Simulation summary

crystal	space group	system	functional	result	measured
rhombohedral AuRu₃Y₂	R3̄m, rhombohedral	-	BEEF-vdW	density of states within about 0.2 eV of the Fermi level 1.184 states/eV per atom	-
rhombohedral Cr₂LiIO₆	R3, rhombohedral	-	DFT-PBEsol	net moment 0.00 μB per atom	-
CsK2NiF6	P-1	-	PBE+U	volume 20.6 Å³ per atom	-
SiO2	P6322	-1.6% uniaxial strain along [11-20]	DFT-HSE06	mean electron mass 0.57 electron masses	SiO2 (amorphous): electron mass 0.5 m_e (film, tunnelling effective mass, thermally grown thin oxide, Fowler-Nordheim tunnelling)
monoclinic ReSnSSe₃	Pm, monoclinic	-	rVV10	density of states within about 0.2 eV of the Fermi level 0.491 states/eV per atom; spin polarisation near the Fermi level 38.81 %; largest spin moment on one atom 0.802 μB	-
trigonal B₄N₂PAs	P3m1, trigonal	-	DFT-r2SCAN	calculated band gap 0.00 eV	-
rhombohedral NiCo₃V₂Si₆	R3m, rhombohedral	-	vdW-DF-C09	density of states within about 0.4 eV of the Fermi level 0.428 states/eV per atom	-
AsSe	P63/mmc	at 4.5 GPa	r2SCAN+D3(BJ)	volume 23.9 Å³ per atom	AsSe (P21/c) at ambient pressure: volume 26.65 Å³/atom (diffraction)
tetragonal dichromium boride	-	under 4.5 GPa	PET-OMat-S (machine-learned potential)	volume 9.3 Å³ per atom	Cr2B (I4/mcm) at ambient pressure: volume 9.67 Å³/atom (diffraction)
hexagonal Cd₁₂Gd₃La	P6̄m2, hexagonal	-	DFT-HSE06	calculated band gap 0.00 eV	-
C4H4Cl2HgN2	C2/c	-	HSE06+D3(BJ)	calculated smallest direct gap 3.712 eV; shear modulus (Hill average) 4.46 GPa; Young's modulus (Hill average) 12.17 GPa; Poisson's ratio (Hill average) 0.366; longitudinal speed of sound in a polycrystal 2.472 km/s; transverse speed of sound in a polycrystal 1.137 km/s	-
Fe3N2	I4/mmm	no spin	DFT-HSE06	calculated band gap 0.00 eV	-
tetragonal YMg₅	P4/mmm, tetragonal	-	BEEF-vdW	volume 24.2 Å³ per atom	-
hexagonal PdCaO₃	P6₃/mmc, hexagonal	-	BEEF-vdW	energy of formation -1.34 eV per atom	-
orthorhombic Ir₃Al₅Rh	Imm2, orthorhombic	-	MACE-MPA-0 (machine-learned potential)	shear modulus (Hill average) 62.92 GPa; Young's modulus (Hill average) 169.8 GPa; Poisson's ratio (Hill average) 0.349; longitudinal speed of sound in a polycrystal 5.064 km/s; transverse speed of sound in a polycrystal 2.437 km/s; elastic Debye temperature 337.0 K	-
tetragonal CaWO₄ (calcium tungstate)	I4₁/a, tetragonal	-	DFT-r2SCAN	volume 13.1 Å³ per atom	volume 13.02 Å³/atom (298 K, diffraction)